Crystal  Space group  System  experiment  Functional  Remark  Result
Na2PbO2  C2/c  -  -  SCAN  -  calculated direct band gap 2.260 eV
Zr2NbN3  P-3m1  -  -  PET-OMat-S (machine-learned potential)  -  volume per atom 11.7 A^3/atom
TiWCB  R3m  -  -  PET-MAD-S 1.6 (machine-learned potential)  -  bulk modulus B 246 GPa
Si6C  R3m  uniaxial strain ε = -0.75% along [11-20]  -  GGA-PBEsol  -  ⟨ε_⊥⟩ 0.185 %
CdSnO2  P4mm  -  -  r2SCAN+D3(BJ)  -  lowest optical-branch frequency at the BZ center (negative for an imaginary mode) 115.6 cm⁻¹
NaCl-type KF  -  -  volume = 19.11 Å³/atom (diffraction)  DFT-LDA  -  volume per atom 17.1 A^3/atom
LiNbO2  P63/mmc  -  volume = 9.66 Å³/atom (diffraction)  GGA-PBE  -  volume per atom 9.7 A^3/atom
ZnSnO3  R32  under 5 GPa  -  LDA+U  -  volume per atom 10.8 A^3/atom
kesterite-type Cu2ZnSnSe4  -  uniaxial strain ε = -1.5% along [001]  unstrained Cu2ZnSnSe4 (I-42m): volume = 22.93 Å³/atom (diffraction)  GGA-PBEsol  -  volume per atom 23.3 A^3/atom
SiGe11  P3m1  -  -  HSEsol  doubtful: the step to a band edge, which was taken from another method's bands, may not hold here  calculated band-gap energy 0.15 eV
VCo2Au  P63mc  -  -  GGA-PBE  -  magnetic moment per atom 0.96 μ_B/atom
TaV2MoSe6  R3  -  -  r²SCAN  -  DOS near E_F (about ±0.2 eV) 0.714 states/eV per atom; spin polarization around the Fermi energy 17.08 %; largest local magnetic moment (spin contribution) 2.154 μ_B
BaSrTi2O6  P4mm  uniaxial strain ε = -1.6% along [110]  -  rigid-ion Morse (force field)  doubtful  strain-induced change in total energy 2.525 meV/atom; axial stress under uniaxial loading (tensile positive) -4.096 GPa
Zn2ScAl3O8  R-3m  (0001) in-plane biaxial strain of -0.8%  -  GGA-PBEsol  -  volume per atom 10.0 A^3/atom
TiSi2O6  C2  -  -  r2SCAN+rVV10  -  volume per atom 13.7 A^3/atom
HfSi4C5  I-4  -  -  GFN1-xTB (tight binding)  -  calculated direct band gap 1.825 eV